## ordered In0.875Al0.125P0.25As0.75 (Pm, no. 6), at 6 GPa
PBE results
hole effective mass mh* harmonically averaged over directions: 0.076 mₑ

## MgCd3Te4 (Cm), +2.4% biaxial strain in the (010) plane, other dimensions held
HSE06@PBE results
calculated lowest direct band-gap energy E_dir: 1.644 eV

## zinc blende gallium arsenide, -2% equibiaxial strain in (110)
GFN1-xTB (tight binding) results
mean atomic volume: 23.5 Å³/atom
experiment: unstrained GaAs (F-43m): volume = 22.59 Å³/atom (diffraction)

## Ti3SrBa2O9 (Cmmm, no. 65)
rigid-ion Morse (force field) results
G_VRH: 89.34 GPa
Hill-averaged Young's modulus: 226.9 GPa
VRH Poisson's ratio: 0.270
longitudinal sound velocity vl (polycrystalline): 7.040 km s⁻¹
polycrystalline shear wave velocity: 3.952 km s⁻¹
θD from the mean sound velocity: 563.0 K

## Sr2RbAsI2 (P-6m2, no. 187)
PBEsol results
bulk modulus B0: 23 GPa

## manganese sulfide (P63/mmc, no. 194), at 15 GPa
HSE06 results
magnetization M: 0.00 Bohr magnetons per atom

## Ir2RuWO8 (Cmmm, no. 65)
PBE results
θD from the mean sound velocity: 450.8 K

## NiCoO4, atomically thin sheet, uniaxial strain of +2% parallel to the shortest primitive vector
PBE results
workfunction: 7.66 eV